| Crystal | Space group | System | Theory | Volume [Å³/atom] | experimental value |
|---|---|---|---|---|---|
| TiNbRu4Al2 | #166 | - | DFT-r2SCAN | 14.2 | - |
| rock-salt CsCl | Fm-3m | - | DFT (LDA) | 38.8 | volume 43.24 Å³/atom (diffraction) |
| SnSi9 | I-4 | - | DFT-PBE | 21.7 | - |
| VTaNbC3 | #164 | P-3m1 configuration, 0% heteroatomic pairs | DFT-r2SCAN | 10.5 | - |
| CuCrC2O6 | #148 | - | PBE+U | 9.9 | - |
| GeSi3C4 | #38 | - | GFN1-xTB (tight binding) | 11.5 | - |
| CrMoC2 | #166 | 9 GPa | DFT-PBE | 9.3 | - |
| L12 Au3Ni | #221 | - | DFT-PBE | 16.2 | - |